{"compound": "C4H8N10O8", "space_group": "P-1, no. 2", "system": "under biaxial strain of +0.8% in the (010) plane", "method": "rVV10", "remark": "doubtful", "mean electron mass [electron masses]": 4.46}
{"compound": "Zn2SSe", "space_group": "Cm", "method": "DFT (LDA)", "remark": "doubtful: it includes the strain energy of another functional's geometry", "energy of formation [eV per atom]": -0.76}
{"compound": "C8H4N2S2", "space_group": "P2_1/c, no. 14", "system": "external pressure of 4.5 GPa", "method": "HSE06+D3", "lattice constant a [Å]": 3.540, "lattice constant b [Å]": 15.79, "lattice constant c [Å]": 6.483, "density [g/cm³]": 2.037, "mean distance to the nearest neighbour [Å]": 1.258, "shortest distance from H to its first shell of neighbours [Å]": 1.078}
{"compound": "KAu2AsO4", "space_group": "I222, no. 23", "method": "DFT-HSE06", "calculated band gap [eV]": 1.71}
{"compound": "NbNi4", "space_group": "R-3m", "method": "PET-OMat-S (machine-learned potential)", "lowest optical phonon at the zone centre (negative if imaginary) [cm⁻¹]": 79.73}
{"compound": "LaCuO3", "space_group": "R-3c", "method": "optB86b-vdW", "density of states within about 0.2 eV of the Fermi level [states/eV per atom]": 0.270}
{"compound": "NpSi", "space_group": "P2_1/m, no. 11", "system": "under biaxial strain of +4.5% in the (100) plane", "method": "DFT (LDA)", "net moment [μB per atom]": 0.00}
{"compound": "UNi2P2", "space_group": "I4/mmm, no. 139", "method": "DFT-PBEsol", "lattice constant a [Å]": 3.709, "lattice constant c [Å]": 9.852, "density [g/cm³]": 10.23, "mean distance to the nearest neighbour [Å]": 2.377, "shortest distance from P to its first shell of neighbours [Å]": 2.252, "longest distance from P to its first shell of neighbours [Å]": 2.370}
{"compound": "Pb2ZnS2Se", "space_group": "Cmc2_1, no. 36", "method": "DFT-PBEsol", "hole mass (harmonic mean over directions) [m_e]": 0.922}
{"compound": "Co2AgRu4", "space_group": "Imm2, no. 44", "method": "r2SCAN-L", "remark": "doubtful: it includes the strain energy of another functional's geometry", "energy of formation [eV per atom]": 0.31}
{"compound": "C26H12S8", "space_group": "P-1, no. 2", "system": "external pressure of 2 GPa", "measured": "C26H12S8 (P-1) at ambient pressure: volume 12.85 Å³/atom (113 K, diffraction)", "method": "rVV10", "volume [Å³ per atom]": 11.3}
{"compound": "AgSn", "space_group": "P4mm, no. 99", "method": "PBEsol+D3(BJ)", "remark": "doubtful: it includes the strain energy of another functional's geometry", "energy relative to the CsCl type structure [meV/atom]": -55.32}
{"compound": "HfMoSi", "space_group": "P-62m", "method": "DFT-PBEsol", "density of states within about 0.2 eV of the Fermi level [states/eV per atom]": 1.018}
{"compound": "Rb3NaS2", "space_group": "P-4m2, no. 115", "system": "keeping the Cs3NaS2 lattice", "method": "DFT-PBEsol", "calculated band gap [eV]": 1.61}
{"compound": "Ba2GaSbO6", "space_group": "Fm-3m, no. 225", "method": "DFT-r2SCAN", "remark": "doubtful", "hole mass (harmonic mean over directions) [m_e]": 1.036}
{"compound": "C4H7I2NS2", "space_group": "Cc", "method": "DSH+SOC", "calculated band gap [eV]": 4.06}